Computed values

Sc2PdSn in P21/m
functional: DFT-r2SCAN
volume: 21 Å³ per atom

InF2 in C2/m
functional: DFT-r2SCAN
volume: 15 Å³ per atom

SrCaAuSi3 in Fmmm
functional: DFT-r2SCAN
volume: 22 Å³ per atom

Na2MnSe2S in C2/m
functional: DFT-r2SCAN
volume: 21 Å³ per atom

Cs2AcPaS4 in P2/m
functional: r²SCAN+rVV10
volume: 32 Å³ per atom

Ag5F in Cm
functional: DFT-r2SCAN
volume: 16 Å³ per atom

KPaN2 in R-3m
functional: DFT-r2SCAN
volume: 18 Å³ per atom

AcCH in C2/m
functional: DFT-r2SCAN
volume: 18 Å³ per atom

SrAgAs in P63/mmc
functional: DFT-r2SCAN
volume: 25 Å³ per atom
experiment: volume = 24.55 Å³/atom (diffraction)

Fe3Se4 (triiron tetraselenide) in I41
functional: DFT-r2SCAN
volume: 26 Å³ per atom
experiment: Fe3Se4 (C2/m): volume = 17.70 Å³/atom (diffraction)

Cs3Pu2ZrS6 in C2/m
functional: r²SCAN+rVV10
volume: 28 Å³ per atom

ZrTaFeRu in P4mm
functional: DFT-r2SCAN
volume: 16 Å³ per atom

MnCu3Au4 in Pmma
functional: DFT-r2SCAN
volume: 15 Å³ per atom

C22H18Cr2HgO10 in P-1
functional: r²SCAN+rVV10
volume: 10 Å³ per atom

LuCuIn in P-62m
functional: DFT-r2SCAN
volume: 20 Å³ per atom

ZrRuGa in P-62m
functional: DFT-r2SCAN
volume: 17 Å³ per atom